DFT results

According to r2SCAN, Fe$_{2}$Co$_{3}$Ge in P$\bar{3}$m1 has a density of 8.64 g/cc, a decomposition energy (negative if stable) of 2 meV atom⁻¹, a cohesion energy of 4.77 eV/atom and a DOS at the Fermi level of 0.21 per eV per atom.

At the r2SCAN level, RbOH in P2$_{1}$/m shows a compression modulus of 21 GPa.

According to HSE06, RhAs2 in P21/c has a calculated smallest direct gap of 0.75 eV and a calculated band gap in the presence of spin-orbit coupling of 0.69 eV. In the lab, it shows an optical gap of 1.15 eV (powder, 298 K, diffuse reflectance) and an optical gap of 1.15 eV (300 K, direct).

At the a photovoltaic cell's simulation (drift-diffusion, with HSE06's gap and AMSET on r2SCAN's bands) level, Sr$_{5}$Bi$_{2}$Te$_{2}$S$_{6}$ in P$\bar{3}$m1 shows a power conversion efficiency (PCE) under sunlight of 2.24 %, a J–V curve fill factor under solar irradiation of 46 %, a short-circuit current density J$_{sc}$ normalized to solar irradiance of 330 mA/W and a Voc (solar illumination) of 0.15 V.

According to r2SCAN, W$_{2}$MnB$_{2}$ in P4/mbm has a density of 13.91 g/cc, a decomposition energy (negative if stable) of -56 meV atom⁻¹, a cohesion energy of 6.74 eV/atom and a DOS at the Fermi level of 0.32 per eV per atom.

At the r2SCAN level, orthorhombic BaF2 in Pnma shows a cell volume per atom of 17.9 Å³ per atom. Experimentally, BaF2 (Fm-3m) has a volume of 19.86 Å³/atom (diffraction).

According to r2SCAN+rVV10, PS2 in P21 has a modulus of elasticity in shear of 9 GPa and a Young's modulus (Y) of 23 GPa.

According to PBEsol, Y$_{2}$GaAs in Cmcm has a formation energy of -1.14 eV/atom.

At the r2SCAN level, ilmenite-type LiAsO3 in R-3 shows a calculated band gap E$_{g}$ of 4.60 eV.

At the r2SCAN+rVV10 level, YAs$_{3}$Te$_{6}$ in P2$_{1}$/m shows a density of 5.97 g/cc, a decomposition energy (negative if stable) of 50 meV atom⁻¹ and a cohesion energy of 3.24 eV/atom.

At the r2SCAN level, GdCoGa2 in Cmmm shows a formation energy of -0.51 eV/atom.

At the HSE06 level, Gd$_{2}$Be$_{2}$GeO$_{7}$ in P$\bar{4}$2$_{1}$m shows a calculated band gap E$_{g}$ of 6.31 eV.